DFT-HSE06 run on tetragonal Cd2Hg2SeTe3 in P-4m2, No. 115, Zn incorporated on the Hg sublattice, site fraction 1/8 finished: theoretical maximum gap around the Fermi energy = 0.634 eV, theoretical energy separation between the highest filled and lowest empty states = 0.634 eV
DFT-HSE06 run on h-tungsten trioxide in P63/mcm, No. 193, F incorporated on the O sublattice (next to 1 W), site fraction 1/18 finished: theoretical maximum gap around the Fermi energy = 1.927 eV, theoretical energy separation between the highest filled and lowest empty states = 0.000 eV [experiment: undoped WO3 (P21/c): band gap = 2.7 eV]
DSH run on tetragonal zinc diarsenide in P43212, No. 96 finished: theoretical maximum gap around the Fermi energy = 1.688 eV, theoretical energy separation between the highest filled and lowest empty states = 1.688 eV [experiment: ZnAs2 (P21/c): band gap = 0.98 eV (300 K, exciton line in transmission plus binding energy)]
revPBE0 run on monoclinic HgZn2Te3 in Cm, No. 8 finished: theoretical maximum gap around the Fermi energy = 2.143 eV, theoretical energy separation between the highest filled and lowest empty states = 2.143 eV
DFT-PBEsol run on orthorhombic RbCu2Br3 in Cmcm, No. 63, neutral vacancy on the Br sublattice (5-fold site), 24 atoms per supercell (remark: doubtful) finished: theoretical maximum gap around the Fermi energy = 0.677 eV
HSEsol run on CaZrTi2O7 in C2, P substituting for O (site 3 of 4), 1 in 21 finished: theoretical maximum gap around the Fermi energy = 1.819 eV, theoretical energy separation between the highest filled and lowest empty states = 1.819 eV, total spin magnetic moment of the cell = 1 Bohr magnetons, maximum spin magnetic moment on a single atom = 0.460 Bohr magnetons
DFT-HSE06 run on tetragonal indium phosphate in I-4, No. 82, neutral P-on-In antisite, 30 atoms per supercell finished: theoretical maximum gap around the Fermi energy = 4.495 eV, theoretical energy separation between the highest filled and lowest empty states = 4.495 eV [experiment: undoped InPO4 (orthorhombic, Cmcm): band gap = 4.5 eV]
MS-PBEl run on monoclinic Ba2GeO2Te2 in P21/m, No. 11, neutral native Ge interstitial, 28 atoms per supercell finished: theoretical maximum gap around the Fermi energy = 0.457 eV, theoretical energy separation between the highest filled and lowest empty states = 0.185 eV
DFT-HSE06 run on monoclinic LiFeAs2O7 in C2, No. 5, Si incorporated on the As sublattice, site fraction 1/6 finished: theoretical maximum gap around the Fermi energy = 1.529 eV, theoretical energy separation between the highest filled and lowest empty states = 1.045 eV, total spin magnetic moment of the cell = 14 Bohr magnetons, maximum spin magnetic moment on a single atom = 4.244 Bohr magnetons
RS-DDH run on monoclinic AgInSe2O8 in C2/m, No. 12, S incorporated on the O sublattice (site 2 of 3), site fraction 1/32 finished: theoretical maximum gap around the Fermi energy = 4.351 eV, theoretical energy separation between the highest filled and lowest empty states = 4.351 eV
DFT-r2SCAN run on hexagonal GdCuO2 in P63/mmc, No. 194, In incorporated on the Gd sublattice, site fraction 1/8 finished: theoretical maximum gap around the Fermi energy = 1.985 eV, theoretical energy separation between the highest filled and lowest empty states = 1.985 eV
DD-RSH-CAM run on BaSrSe2O8 in R-3, N substituting for O (3-fold site), 1 in 32 finished: theoretical maximum gap around the Fermi energy = 5.970 eV, theoretical energy separation between the highest filled and lowest empty states = 5.970 eV, total spin magnetic moment of the cell = 1 Bohr magnetons, maximum spin magnetic moment on a single atom = 0.667 Bohr magnetons
DFT-HSE06 run on tetragonal Ag2ZnSiTe4 in I-42m, No. 121, neutral Zn-on-Si antisite, 32 atoms per supercell finished: theoretical maximum gap around the Fermi energy = 0.803 eV, theoretical energy separation between the highest filled and lowest empty states = 0.000 eV
HSE06+D3(BJ) run on monoclinic AlPSe3 in C2/m, No. 12 finished: theoretical maximum gap around the Fermi energy = 1.399 eV, theoretical energy separation between the highest filled and lowest empty states = 1.399 eV
DFT-HSE06 run on In2SnBr2I2 in P-1, neutral Br interstitial, 35-atom cell finished: theoretical maximum gap around the Fermi energy = 1.743 eV, theoretical energy separation between the highest filled and lowest empty states = 0.000 eV
DD-RSH-CAM run on tetragonal In4GaP4As in I-4m2, No. 119, neutral As-on-In antisite (next to 4 P), 30 atoms per supercell finished: theoretical maximum gap around the Fermi energy = 0.618 eV, theoretical energy separation between the highest filled and lowest empty states = 0.618 eV
CAM-B3LYP run on rhombohedral Ga7P4As2Sb in R3m, No. 160, In incorporated on the Ga sublattice (site 3 of 7), site fraction 1/21 finished: theoretical maximum gap around the Fermi energy = 3.062 eV, theoretical energy separation between the highest filled and lowest empty states = 3.062 eV
RS-DDH run on In2GeSiO7 in Cm finished: theoretical maximum gap around the Fermi energy = 5.445 eV, theoretical energy separation between the highest filled and lowest empty states = 5.445 eV
DD-PBE0 run on Mo2Se3Te in R3m finished: theoretical maximum gap around the Fermi energy = 0.938 eV, theoretical energy separation between the highest filled and lowest empty states = 0.938 eV [experiment: Mo2Se3Te (alloy, P63/mmc): optical gap = 1.42 eV (1 layer, photoluminescence peak)]
DFT-PBEsol run on monoclinic Cd5ZnO6 in C2/m, No. 12, H incorporated on the O sublattice (site 1 of 2), site fraction 1/18 finished: theoretical maximum gap around the Fermi energy = 0.643 eV, theoretical energy separation between the highest filled and lowest empty states = 0.000 eV [experiment: Cd5ZnO6 (alloy, Fm-3m): optical gap = 2.88 eV (film, optical absorption)]
PBEsol0 run on tetragonal Al4P2AsSb in I-4, No. 82 finished: theoretical maximum gap around the Fermi energy = 2.399 eV, theoretical energy separation between the highest filled and lowest empty states = 2.399 eV
DFT-HSE06 run on MnGa2O4 in I-4, neutral O vacancy, 35-atom cell finished: theoretical maximum gap around the Fermi energy = 3.024 eV, theoretical energy separation between the highest filled and lowest empty states = 3.024 eV, total spin magnetic moment of the cell = 25 Bohr magnetons, maximum spin magnetic moment on a single atom = 4.557 Bohr magnetons
rev-vdW-DF2 run on half-Heusler lithium zinc arsenide, neutral vacancy on the As sublattice, 48 atoms per supercell (remark: doubtful) finished: theoretical maximum gap around the Fermi energy = 0.940 eV [experiment: undoped LiZnAs (F-43m): band gap = 1.5 eV (direct)]
DFT-HSE06 run on cubic Fr2NaTlCl6 in Fm-3m, No. 225, Li incorporated on the Na sublattice, site fraction 1/4 (remark: doubtful) finished: theoretical maximum gap around the Fermi energy = 3.116 eV